Computed values

## Al4As2PSb in No. 25
GGA-PBEsol results
energy of formation: -0.37 eV per atom

## CNZr2 in No. 58
HSE results
volume: 12.4 Å³ per atom

## 1T-Te2V in No. 164
DFT-LDA results
remark: doubtful; without LO-TO splitting
top optical phonon: 292 cm⁻¹

## HfZr4Cu in P4/mmm
HSE results
remark: doubtful: it includes the strain energy of another functional's geometry
energy of formation: 0.00 eV per atom

## MoO4Ta in No. 113
DFT-LDA results
calculated band gap: 0.00 eV

## S2Ti in No. 186, +2.4% biaxial strain in (0001), no Poisson relaxation
HSE06+D3(BJ) results
calculated smallest direct gap: 1.121 eV
energy relative to the unstrained cell: 13.37 meV/atom
mean in-plane stress, positive in tension: 4.510 GPa

## AsB2P in No. 115, at p = 12 GPa
HSE results
calculated band gap: 1.73 eV

## Ge2MgRu2 in No. 139
r²SCAN results
volume: 16.9 Å³ per atom

## ClNa2O6Sc in No. 148
GGA-PBEsol results
remark: doubtful
static permittivity: 35.1

## γ′-NNi4, biaxial ε∥ = -2.4%, (001) plane
optB86b-vdW+SOC results
density of states within about 0.2 eV of the Fermi level: 1.559 states/eV per atom
largest spin moment on one atom: 0.586 μB
largest orbital moment on one atom, in size: 0.082 μB

## NPtV3 in No. 221
rVV10 results
volume: 12.5 Å³ per atom

## AuF6Zr in No. 2
HSE06+D3(BJ) results
density of states within about 0.2 eV of the Fermi level: 0.519 states/eV per atom

## O4PbPt in No. 65
optB86b-vdW results
volume: 12.9 Å³ per atom

## LaIr2Al3 in P6/mmm
HSE results
remark: doubtful: it includes the strain energy of another functional's geometry
energy of formation: -0.90 eV per atom

## PbSSeSn in No. 160
DFT-LDA results
remark: doubtful: it includes the strain energy of another functional's geometry
energy of formation: -0.50 eV per atom

## zinc-blende SrO in F-43m
AFQMC results
cohesive energy: 4.968 eV/atom
expt.: SrO (Fm-3m): cohesive energy = 239.8 kcal/mol (atomization energy per formula unit)

## HfIr2Sc in No. 225
rev-vdW-DF2 results
volume: 17.0 Å³ per atom

## CsF4K2Tl in No. 8
GGA-PBEsol results
mean electronic relative permittivity: 2.635
long-wavelength refractive index (mean over directions): 1.623

## Hg4MgS3Te2 in No. 119
GGA-PBEsol results
shear modulus (Hill average): 13.01 GPa
Young's modulus (Hill average): 35.90 GPa
elastic constant C11: 77.13 GPa
elastic constant C12: 30.64 GPa
elastic constant C13: 43.98 GPa
elastic constant C33: 57.27 GPa

## S2Sc3Te2 in No. 12
r²SCAN results
energy of formation: -1.82 eV per atom

## BrCl4In3Na2 in No. 12
GGA-PBEsol results
bulk modulus: 18 GPa

## STe2Zn3 in No. 36
r²SCAN results
lowest optical phonon at the zone centre (negative if imaginary): 49.44 cm⁻¹
mean lattice thermal conductivity at 300 K: 10.07 W/(m K)
mean lattice thermal conductivity at 300 K with a single isotope of each element: 10.59 W/(m K)

## 2H-MoTe2 in No. 194
r²SCAN+rVV10 results
remark: without LO-TO splitting
top optical phonon: 293 cm⁻¹
expt.: highest zone-centre phonon = 290 cm⁻¹ (micro-Raman)

## YZr3N4 in Pm-3m
HSE results
density of states within about 0.2 eV of the Fermi level: 0.224 states/eV per atom